Calculated properties

monoclinic sodium hydrosulfide (NaSH) (P2_1/m), (001) surface plane / r2SCAN meta-GGA / surface energy: 0.14 J/m²
orthorhombic BaAg2F4(100) (Pnma) / r2SCAN meta-GGA / surface energy: 0.49 J/m²
clinoenstatite-type magnesium metagermanate / HSE06 hybrid DFT / calculated band gap: 4.59 eV [experimental value: MgGeO3 (Pbca): optical gap = 5.68 eV (polycrystal, 295 K, diffuse reflectance)]
monoclinic sodium selenate (Na2SeO4) (P2_1/c) / r2SCAN+rVV10 / calculated band gap: 2.37 eV
hexagonal DyPdZn (P-62m) / r2SCAN meta-GGA / spread of the superconducting gap over the Fermi surface in r2SCAN: 26 % / coherence length without defects in r2SCAN: 130 nm / London penetration depth without defects in r2SCAN: 66 nm / product of λ and the phonons' mean square energy in r2SCAN: 88 meV² / logarithmic mean energy of the phonons that couple in r2SCAN: 9.3 meV
Cu6TaNbSe8 (P-4m2), temperature: 300 / r2SCAN meta-GGA / lattice thermal conductivity in its best direction at 300 K by the Boltzmann equation in r2SCAN: 5.24 W/(m K) / mean lattice thermal conductivity with one isotope of each element at 300 K by the Boltzmann equation in r2SCAN: 5.21 W/(m K) / share of the heat-carrying phonons' scattering that is by four-phonon collisions at 300 K by the Boltzmann equation in r2SCAN: 8.6 % / free path beyond which half of the heat is carried at 300 K by the Boltzmann equation in r2SCAN: 150.0 nm / lattice thermal conductivity along a at 300 K by the Boltzmann equation in r2SCAN: 5.24 W/(m K) / lattice thermal conductivity along b at 300 K by the Boltzmann equation in r2SCAN: 5.24 W/(m K)
Y3GaSe2 (C2/m) / r2SCAN meta-GGA / density: 5.51 g/cm³ / energy above competing phases: 27 meV/atom / cohesive energy: 5.01 eV/atom / states at Fermi level: 0.26 per eV per atom
orthorhombic IrCu3 (Pnma) / r2SCAN meta-GGA / bulk modulus: 203 GPa
Mn2Pt5Zn (Pbam) / r2SCAN, for the best-conducting or the mean polarisation (remark: above a zero of ε1 at 1.30 eV that is too damped to count) / energy of the lowest plasmon for the best-conducting or the mean polarisation: 21.92 eV
rhombohedral La2MgNiO6 (R-3) / strained cells' levels (r2SCAN, without spin-orbit coupling) / holes' deformation potential: 1.2 eV
triclinic Ca2Bi2O5(001) (P-1) / r2SCAN+rVV10 / surface energy: 0.78 J/m²
Fe8Al3 (R-3m) / r2SCAN meta-GGA / net magnetic moment: 1.80 μB per atom
tetragonal Zr2CoCuSn2 (I-42d) / r2SCAN meta-GGA / shear modulus: 75 GPa / Young's modulus: 189 GPa
tetragonal AgHg2BSe4 (I-4) / r2SCAN+rVV10 / density: 7.31 g/cm³ / energy above competing phases: 49 meV/atom / cohesive energy: 2.88 eV/atom
BaFe2OS2 (Pmmn) / r2SCAN meta-GGA / free path beyond which half of the heat is carried at 300 K by the Boltzmann equation in r2SCAN: 47.1 nm / share of the heat-carrying phonons' scattering that is by four-phonon collisions at 300 K by the Boltzmann equation in r2SCAN: 6.8 %
ilmenite-type TlSbO3 (R-3) / HSE06+D3 / net magnetic moment: 0.00 μB per atom